First-principles data

Calculations on K3CoF6 (P21/c) with a test of r2SCAN+U's magnetic order (no splitting calculated) yield a mean altermagnetic splitting in HSE06 of 0.000 eV.

Calculations on Na2CoFe2O5 (Pc) with DFT (r2SCAN) yield a largest atomic moment of 3.51 μB, a magnetisation of 0.00 T and a lead of parallel spins over the best other order of -278.1 meV per magnetic atom.

Calculations on Cs3NiO2(O2)2 (P-1) with r2SCAN+U (remark: the magnetic order is undecided) yield a largest atomic moment of 0.81 μB, a magnetisation of 0.15 T and a lead of parallel spins over the best other order of 1 meV per magnetic atom.

Calculations on CaLaF5 (I4_1md) with hybrid DFT (HSE06) yield a theoretical least direct gap of 9.10 eV.

With DFT (LDA), we obtain for K4CrSe2Cl3 (R-3m) (compare: mixture) a volume in LDA of 24.68 Å³ per atom, a formation energy in LDA of -1.546 eV per atom and a largest moment on an atom in LDA of 2.89 μB.

With r2SCAN+rVV10, we obtain for RaThBr6 (C2/c) a net moment of 0.00 μB per atom.

Calculations on Mg3Ru5RhSn3 (I-4m2) with DFT (r2SCAN) (remark: the magnetic order is undecided) yield a net moment of 0.06 μB per atom.

Calculations on La3ScAs5 (P63/mcm) with DFT (PBE) yield an energy of formation of -1.30 eV per atom.

Calculations on AgBiCdSe3 (Cmcm) with hybrid DFT (HSE06) yield a theoretical least direct gap of 0.42 eV.

With DFT (r2SCAN), we obtain for MgAl2S4 (I-4) a volume of 22.1 Å³ per atom. As measured, MgAl2S4 (Pnma) has a volume of 19.10 Å³/atom (diffraction).

Calculations on RbRuO3 (Fd-3m) with DFT (r2SCAN) yield an energy of formation of -1.32 eV per atom.

Calculations on La3Ti2N5I2 (P4mm) with r2SCANh yield a theoretical band gap of 0.40 eV.

With r2SCAN+D4, we obtain for As2Te2Se (R3m) a net moment of 0.00 μB per atom.

Calculations on K2Na2PdH4 (Cmcm) with r2SCAN+rVV10 yield an energy of formation of -0.27 eV per atom.

Calculations on TlTaB2O6 (Pmn21) with DD-r2SCANH with spin-orbit coupling yield an excess of the least direct gap over the band gap by DD-r2SCANH of 0.00 eV.

With DFT (r2SCAN), we obtain for Lu4Zn15 (Pmmm) a bulk modulus of 87 GPa.